DFT results

crystal, space group, case, functional, remark, total magnetic moment per atom [μ_B/atom], expt.
AgMn2AsTe4, I-42m, -, r²SCAN, not the ground state, 1.25, -
Ru2Co3Ni2, Cm, "(010)-oriented surface, 8.9 Å thick film", r²SCAN, -, 1.49, -
zircon-type yttrium chromate(V), -, -, PBEsol, -, 0.17, -
Fe3CoNi, P4mm, -, HISS, -, 2.27, -
Ni9AgAu2C3, P-3m1, -, PBEsol, -, 0.11, -
HfVZrCrN4, Pmm2, -, PBEsol, -, 0.44, -
MnCo4, I4/m, -, r2SCAN+rVV10, -, 2.13, -
CmPd3, -, "thin (111)-oriented layer, approximately 7 Å thick", r²SCAN, not the ground state, 1.80, -
Sc4Ru3Fe, I4/mmm, -, HSE06, -, 0.30, -
CrIr3, Pmmn, "(100)-oriented surface, 8.5 Å thick film", vdW-DF-C09, -, 0.19, -
MnRuNiAl, F-43m, "(110) surface, 8.2 Å film", SOGGA, -, 0.95, -
Co2Pt2Ni5, C2/m, "(100) surface, 10.2 Å film", HSE06, -, 1.03, -
HfV2SnS8, Pm, "two-dimensional crystal, 1-layer", BEEF-vdW, -, 0.17, -
VNbO4, Pmma, -, r²SCAN, -, 0.33, -
Fe2Co3Pt4, C2/m, "(001) surface, 15.0 Å film", r²SCAN, -, 1.57, -
CrRu5Al4, P4/mmm, "(110)-oriented surface, 6.3 Å thick film", PBEsol, -, 0.00, -
Fe8Co2Si, C2/m, "(100) surface, 13.7 Å film", HSE06, -, 2.43, -
PtSn2V2Se10, Cm, -, r2SCAN+rVV10, -, 0.16, -
wolframite-type NiMoO4, P2/c, "(001) surface, 9.7 Å film", HSE06, not the ground state, 0.33, -
Fe6ZrGe4, R-3m, "(0001)-oriented surface, 19.7 Å thick film", PBEsol, not the ground state, 1.01, -
UAsS, P4/nmm, -, r²SCAN, -, 0.84, "saturation moment per atom 0.39 μB (4.2 K, spontaneous moment from easy-axis magnetisation)"
Hf3VS4Se4, Pm, "two-dimensional crystal, 1-layer", HSE06+D3(BJ), -, 0.08, -
NdBi2O4I, P4/mmm, -, r²SCAN, -, 0.38, -
MnVCo4Sn6, Immm, -, r²SCAN, -, 0.83, -
NdTeCl, -, "(001) film, about 8 Å thick", MS0, -, 1.00, -
V2Cr2GaSe8, Imm2, "(110) surface, 5.0 Å film", HSE06, -, 0.69, -
Mn2CoAl, P4mm, -, r²SCAN, doubtful: a reported test of magnetic order or of stability may not show what is said of it, 1.94, "Mn2CoAl (F-43m): saturation moment per atom 0.4825 μB (polycrystal, spontaneous magnetisation from isotherms at 2 K up to 10 T)"
NiAu, P4/nmm, "(001)-oriented surface, 6.9 Å thick film", optPBE-vdW, -, 0.28, -
LiCeCu2P2, -, "thin (11-20)-oriented layer, about 8 Å thick, with yttrium in place of the outermost cerium", HSE06, -, 0.08, -
CrFe3Sb4, P-3m1, "(10-10)-oriented surface, 3.4 Å thick film", PBEsol+SOC, -, 1.36, -
Mg2ZnNiO4, Pm, -, TASK, -, 0.25, -
Ni3Cu, R-3m, -, r²SCAN, -, 0.49, -